monoclinic Cs2NaInI4 in P2/m, no. 10 was studied in r²SCAN+rVV10, where its mean electron effective mass equals 0.54 electron masses.

Within DFT-r2SCAN, orthorhombic ordered SrLaNa0.5Li0.5SSe2 in Amm2, no. 38 is found to have a mean distance from Li to its 4 nearest neighbours of 2.519 Å.

chalcopyrite AgAlSe2 in I-42d was studied in WC, where its calculated band gap equals 1.07 eV. Experimentally, it has a band gap of 2.7 eV (powder, diffuse reflectance).

tetragonal ordered AlP0.25As0.5Sb0.25 in I-42m, no. 121 (+2% uniaxial deformation along [100]) was studied in GFN1-xTB (tight binding), where its energy relative to the unstrained cell equals 1.465 meV/atom and its uniaxial stress, positive in tension equals 1.087 GPa.

trigonal AgNaCu2Se2 in P-3m1, no. 164 was studied in DFT-PBEsol, where its lowest optical phonon at the zone centre (negative if imaginary) equals 52.77 cm⁻¹.

Within DFT-HSE06, B19 WIr in Pmma (+1.5% biaxial strain in the (100) plane) (remark: without LO-TO splitting) is found to have a highest zone-center phonon frequency of 180 cm⁻¹.

rhombohedral HfMoWC2 in R3m, no. 160 (at the lattice parameters of HfTiWC2) was studied in DFT (LDA), where its density of states within about 0.2 eV of the Fermi level equals 0.690 states/eV per atom.

Within PET-OMAD-S (machine-learned potential), trigonal NbVInC in P-3m1, no. 164 is found to have an elastic constant C44 of 95.43 GPa, a Poisson's ratio (Hill average) of 0.249, a longitudinal speed of sound in a polycrystal of 5.820 km/s, a transverse speed of sound in a polycrystal of 3.364 km/s and an elastic Debye temperature of 458.3 K.

AuGaTe2 in I-42d was studied in r²SCAN+SOC, where its volume equals 30.0 Å³ per atom.

Within DFT-HSE06, L21 FeCo2Ga (+0.75% uniaxial deformation along [111]) is found to have a density of states within about 0.2 eV of the Fermi level of 0.637 states/eV per atom, a spin polarisation near the Fermi level of -62.85 %, a largest spin moment on one atom of 3.260 μB, an energy relative to the unstrained cell of 0.578 meV/atom and a uniaxial stress, positive in tension of 2.025 GPa.

Within DFT-PBEsol, trigonal Li2BaO2 in P-3m1, no. 164 is found to have a calculated band gap of 3.11 eV.

trigonal KSbS2 in P-3m1, no. 164 was studied in SCAN, where its volume equals 26.1 Å³ per atom.